DFT results

| Crystal | Space group | Theory | Bulk modulus [GPa] | lab value |
|---|---|---|---|---|
| Ti4MoC4 (titanium molybdenum carbide) | I4/m | PBEsol | 236 | - |
| CaMg3F8 (calcium magnesium fluoride) | Immm | r2SCAN | 93 | - |
| chalcopyrite zinc germanium phosphide | - | LDA | 89 | bulk modulus 79 GPa (energy-dispersive x-ray diffraction in a diamond anvil cell) |
| Ta4AlSi (tantalum aluminum silicide) | I422 | PBEsol | 208 | - |
| intermetallic Hf2RuZn | P4/mmm | PBEsol | 160 | - |
| RbTlIn2I2Cl2 | P2/m | HSE06 | 14 | - |
| Mo3S2Se3Te | Cm | rVV10 | 50 | - |
| RhAl3S6 (rhodium aluminum sulfide) | R-3 | SevenNet-l3i5+D3(BJ) (machine-learned potential) | 88 | - |